Calculated properties

Calculations on Ni2Al5 (I4/mmm) with LDA yield a formation energy per atom of -0.40 eV per atom. With HSE06@PBE, we obtain for Mo2Se3Te (P3m1) (under -1.5% of biaxial strain in the (0001) plane) a calculated largest eigenvalue gap in the neighborhood of the Fermi level of 1.099 eV and a calculated energy gap between occupied and unoccupied states of 1.099 eV. In the lab, Mo2Se3Te (alloy, P63/mmc) shows an optical gap of 1.42 eV (1 layer, photoluminescence peak).